Computed values

Task: estimate the GLLB-SC result for C4H4GaI3N2 [P-1, #2] ((001) biaxial strain, ε = +1.6%).
Answer: calculated smallest direct gap 3.809 eV

In the lab, Te (P3121) at ambient pressure shows a band gap of 0.33 eV.
Q: What does sX-LDA give for Te [R-3, #148] (pressurized to 0.5 GPa)?
A: The calculated smallest direct gap is 1.016 eV.

Task: estimate the revM06 result for ordered ZnAs0.75P1.25 [P1, #1].
Answer: calculated smallest direct gap 3.767 eV

Q: What does HSE06 give for BeNa2GeS4 [I-4, #82]?
A: The calculated smallest direct gap is 4.220 eV and the median energy of the optical transitions is 7.728 eV.

Q: What does HSE06 give for ordered Ge0.1875Si0.8125 [R3m, #160] (keeping the Sn3Si13 lattice)?
A: The calculated smallest direct gap is 1.616 eV.

Task: estimate the HSE06 result for SrGaTaO5 [C2/c, #15].
Answer: calculated smallest direct gap 5.226 eV

Q: What does PBE0 give for BiPSe3 [P21/m, #11] (keeping the BiAsSe3 lattice)?
A: The calculated smallest direct gap is 1.586 eV.

Q: What does PBE0 give for Cs2La2TeSe3 [P3m1, #156] ((11-20) biaxial strain, ε = +2%)?
A: The calculated smallest direct gap is 3.433 eV.

Task: estimate the HSE06+D3(BJ) result for C6H8N2O2 [P21/c, #14] (pressurized to 3 GPa).
Answer: calculated smallest direct gap 3.221 eV

Task: estimate the r2SCAN result for In3GaPAs3 [Cm, #8].
Answer: calculated smallest direct gap 0.338 eV

Experiment gives unstrained ZnS (zincblende, F-43m) a band gap of 3.66 eV (300 K).
Q: What does HSE06 give for ZnS [P63mc, #186] (+2.4% [11-20] uniaxial strain)?
A: The calculated smallest direct gap is 3.304 eV.

Q: What does HSE06+D3 give for C8H12S4 [P-1]?
A: The calculated smallest direct gap is 2.809 eV.

Q: What does HSE12 give for K4Pb4As2SbP [Cm, #8]?
A: The calculated smallest direct gap is 0.987 eV.

In the lab, BaTiO3 (tetragonal, P4mm) shows a smallest direct gap of 3.13 eV (single crystal, 298 K, from k^2 extrapolation, optical absorption edge).
Task: estimate the HSE06 result for BaTiO3 [Amm2].
Answer: calculated smallest direct gap 3.808 eV

Task: estimate the LDA result for Mo4SSe3Te4 [Cm, #8] (pressurized to 2 GPa).
Answer: calculated smallest direct gap 0.942 eV

Task: estimate the LAK result for ordered Sn0.25Ge0.125Si0.625 [Cmm2, #35].
Answer: calculated smallest direct gap 0.680 eV

Q: What does HSE06 give for CaCd2AsSb [P3m1, #156]?
A: The calculated smallest direct gap is 0.453 eV.

Task: estimate the MVS result for C10H14O4Pt [P-1, #2] (pressurized to 3 GPa).
Answer: calculated smallest direct gap 2.600 eV

Task: estimate the DD-r2SCANH result for C3ClN [P21/m] (at 3 GPa).
Answer: calculated smallest direct gap 5.811 eV

Q: What does PBE0 give for SrHfPb2O6 [F-43m]?
A: The calculated smallest direct gap is 4.981 eV.

Q: What does HSE06 give for Ba2MgF6 [I4/mmm, #139]?
A: The calculated smallest direct gap is 9.114 eV.

In the lab, LaLuO3 (Pnma) shows an optical gap of 5.6 eV (at an unstated temperature, on a single crystal).
Q: What does HSE06@PBE give for LaLuO3 [Pnma, #62] ((100) biaxial strain, ε = -1.2%) (remark: doubtful: a single step from semilocal orbitals may not be sound here)?
A: The calculated smallest direct gap is 7.511 eV.

Q: What does LDA give for Ti2Pt2S6TeSe [P1, #1] (remark: doubtful: the gap is so narrow that the bands may be crossed or inverted)?
A: The calculated smallest direct gap is 0.436 eV.

Q: What does LDA give for ordered NaBr0.5I0.5 [P4/mmm, #123]?
A: The calculated smallest direct gap is 3.730 eV.